First-principles data

* NiAs-type molybdenum mononitride [P6₃/mmc]: PBEsol volume 9.8 Å³ per atom [measured: MoN (P63mc): volume 10.01 Å³/atom (diffraction)]
* Co3Al4 [I4/mmm]: SevenNet-l3i5 (machine-learned potential) (remark: without LO-TO splitting) top optical phonon 428 cm⁻¹